First-principles data

La2Mn2ThP2O4 (I4/mmm) was studied in HSE, where its computed direct band gap equals 1.74 eV, its theoretical density equals 6.49 g cm⁻³ and its formation energy ΔEcp relative to the most competing phases equals 8 meV atom⁻¹.
Within r2SCAN+U, KCuNiF6 (#129) is found to have a bulk modulus K of 95 GPa.
Within r2SCAN+rVV10, LaTe2 (#129) (non-spin-polarized) is found to have a V/N of 32 Å3/atom. In the lab, LaTe2 (P4/nmm) shows a volume of 31.74 Å³/atom (diffraction).
Ti3Mn4Ru2Ge3 (I4/mmm) was studied in r²SCAN, where its V/N equals 14 Å3/atom.
Within PBEsol+DMFT at 600 K with a fixed double counting, paramagnetic, NiPd2 (#139) (double counting: fixed, kelvin: 600) is found to have an energy gap from paramagnetic DMFT of 0.0 eV, an effective mass enhancement from dynamical mean-field theory of 1.90, a DMFT Sommerfeld coefficient Cel/T per formula unit of 34.1 mJ/(mol K²), a DMFT long-time local moment along one axis in the paramagnetic state, maximum over sites of 0.60 μB and a largest DMFT instantaneous local moment m_inst along the spin quantisation axis of 1.08 μB.
Within r2SCAN+rVV10, Hg3Cd2Te5 (P3m1) is found to have a magnetization M of 0.0 μ_B/atom.
Within r2SCAN+rVV10, the (41-50) face of Rb2HgP (#194) is found to have a surface energy σ of 0.3 J/m^2.
TiCo2Pt (#123) was studied in r²SCAN, where its largest local moment equals 1.44 μB, its magnetisation μ0M equals 0.42 T and its abs(P(EF)) equals 90 %.
Within r2SCAN+rVV10, CuC5 (Cmcm) is found to have a theoretical density of 3.48 g cm⁻³, a formation energy ΔEcp relative to the most competing phases of 350 meV atom⁻¹, a cohesive energy Ec of 6.76 eV atom⁻¹ and a density of states at the Fermi energy of 0.13 per eV per atom.
Within AFQMC on cohesion (with the RPA's size correction), BaInBi (#156) is found to have an AFQMC atomization energy per atom of 3.05 eV atom⁻¹ and a relative correlation contribution to the cohesive energy of 55 %.
Within r2SCAN+rVV10, K7Ti8Te16 (#166) (remark: the magnetic order is undecided) is found to have a magnetization M of 0.2 μ_B/atom.
GaGeTe (R-3m) was studied in r2SCAN+rVV10, where its enthalpy of formation equals -0.3 eV atom⁻¹.
RuReO4 (#113) was studied in r²SCAN, where its theoretical density equals 9.11 g cm⁻³, its formation energy ΔEcp relative to the most competing phases equals 78 meV atom⁻¹, its cohesive energy Ec equals 5.60 eV atom⁻¹ and its density of states at the Fermi energy equals 0.32 per eV per atom.
Within r²SCAN, the (001) face of ScMoO4F (#129) is found to have an ionization potential (IP) of 9.6 eV.
Within r2SCAN+rVV10, the (111) face of ordered CdSb0.5As0.5 (#29) is found to have a surface energy σ of 0.6 J/m^2.
Within r²SCAN, Mg6Ga2O9 (#166) is found to have a magnetization M of 0.0 μ_B/atom.
The (331) face of Rh2P (#225) was studied in r²SCAN, where its surface energy σ equals 1.9 J/m^2.
AlHf3N5 (#166) was studied in r²SCAN, where its magnetization M equals 0.0 μ_B/atom.
AlBO2 (#59) was studied in HSE, where its modulus of elasticity (HSE06) equals 365 GPa, its HSE06 shear modulus G equals 149 GPa, its HSE06 bulk modulus equals 221 GPa and its specific Young's modulus equals 105.5 GPa cm³/g.
FePb2Sb (#12) was studied in r2SCAN+rVV10, where its enthalpy of formation equals 0.0 eV atom⁻¹.
Within r2SCAN+DMFT at 600 K with a fixed double counting, LiRuGe (Cmcm) is found to have a relative DMFT spectral weight of the magnetic ions at the poorer gap edge (taken as 0 for no gap or a gap set by a wide band) of 0.00 %.
Ti2B (#140) (compare: mixture) was studied in LDA, where its V0 (LDA) equals 11.92 Å3/atom and its LDA formation energy equals -0.428 eV atom⁻¹.
CaBi(AsO4)Cl2 (#2) was studied in r2SCAN+rVV10, where its shear modulus equals 18 GPa and its E-modulus equals 45 GPa.
CrRhPt2 (#123) was studied in r²SCAN (remark: the magnetic order is undecided), where its largest local moment equals 2.90 μB, its magnetisation μ0M equals 0.48 T and its abs(P(EF)) equals 39 %.